Calculated properties

Formula; Symmetry; Case; measured; Method; Remark; Result
Co2Ru3W; P-6m2, hexagonal; -; -; SevenNet-0 (machine-learned potential); without LO-TO splitting; highest Γ-point phonon frequency 317 cm⁻¹
Zr2NaN3; P-3m1, trigonal; -; -; r2SCAN meta-GGA; -; mean atomic volume 12.9 Å³ per atom
AlInCa; P-62m, hexagonal; -; -; DFT (PBEsol); -; formation energy -0.31 eV atom⁻¹
AuAgCs3I; I4/mmm, tetragonal; -; -; DFT (PBEsol); doubtful; "mean high-frequency relative permittivity 5.562; n_avg (long-wavelength limit, mean over directions) 2.358"
SrCaTi2O6; R3; -; -; MACE-MPA-0 (machine-learned potential); -; formation energy -3.24 eV atom⁻¹
ZnNi3C; Pm-3m, cubic; (001)-plane biaxial strain: +1.6%; -; DFT-LDA; without LO-TO splitting; highest Γ-point phonon frequency 717 cm⁻¹
Te; P3121, trigonal; +4.5% shear, axes [0001] and [1-100]; -; PET-OMat-S (machine-learned potential); -; lowest ω_opt(Γ) (< 0 if imaginary) 72.87 cm⁻¹
AlGa2N3; P3m1, trigonal; -; -; vdW-DF3-opt1; -; mean atomic volume 11.1 Å³ per atom
BCl; P42/nmc, tetragonal; at 1.5 GPa; BCl (P42/nmc) at ambient pressure: volume 22.29 Å³/atom (diffraction); rVV10; -; mean atomic volume 19.1 Å³ per atom
InGa2P2As; I-4m2; -; -; PET-MAD-S 1.6 (machine-learned potential); -; "elastic stiffness constant C44 50.68 GPa; Poisson's ratio (Voigt–Reuss–Hill average) 0.258; empirically predicted hardness H_V 5.866 GPa; longitudinal wave velocity of the polycrystalline aggregate 5.017 km s⁻¹; speed of sound (shear waves, polycrystal) 2.866 km s⁻¹; Debye characteristic temperature from elastic data 333.9 K"
scheelite WCaO4; -; -; volume 13.04 Å³/atom (298 K, diffraction); DFT (PBEsol); -; mean atomic volume 12.8 Å³ per atom
ordered Mg0.5Hg0.5S; Cm, monoclinic; -; -; PET-MAD-S 1.6 (machine-learned potential); -; bulk modulus B_0 49 GPa
Sr3CaS4; Cmmm; -; -; DSH; -; calculated energy band gap 4.29 eV
half-Heusler RhZrSb; -; (110)-plane biaxial strain: +1.5%; -; PET-MAD-S 1.6 (machine-learned potential); -; "total energy per atom referenced to zero strain 6.572 meV atom⁻¹; average in-plane stress (tensile positive) 3.297 GPa"
ordered YAl0.75Ga0.25O3; P-1, triclinic; -; -; DFT (PBEsol); -; bulk modulus B_0 201 GPa
Cu2RhMg; I4/mmm, tetragonal; -; -; HSE06 hybrid DFT; -; lowest ω_opt(Γ) (< 0 if imaginary) 155.2 cm⁻¹
hexagonal FeGe; P6/mmm; +3% biaxial strain in the (10-10) plane; unstrained FeGe (P213): volume 12.89 Å³/atom (diffraction); DFT (PBEsol); -; mean atomic volume 14.3 Å³ per atom
WMo2S2Se4; Cm; -; -; HISS+SOC; -; calculated direct gap E_g,dir 1.808 eV
TaZrC; R3m, rhombohedral; same cell size and shape as TiTaC; -; SCAN; -; "N(E) within ~0.2 eV of E_F 0.561 states/eV per atom; ⟨v_F⟩ 4.543 10⁵ m/s"
MnAlSi; I4/mmm; on the lattice of MnGaSi; -; HSE06 hybrid DFT; -; lowest ω_opt(Γ) (< 0 if imaginary) 131.0 cm⁻¹
ordered YCoSi0.5Ge0.5; Imma, orthorhombic; -; -; DFT-LDA; doubtful: it includes the strain energy of another functional's geometry; formation energy -0.79 eV atom⁻¹
TiAl3-type InPd3; I4/mmm, tetragonal; (110)-plane biaxial strain: +1%; -; PET-OMAD-S (machine-learned potential); -; "total energy per atom referenced to zero strain 1.929 meV atom⁻¹; average in-plane stress (tensile positive) 1.964 GPa"
InBa2PO6; Fm-3m, cubic; -; -; r2SCAN meta-GGA; -; lowest ω_opt(Γ) (< 0 if imaginary) 143.9 cm⁻¹
La2Ir; P-3m1; -; -; SCAN; -; calculated energy band gap 0.00 eV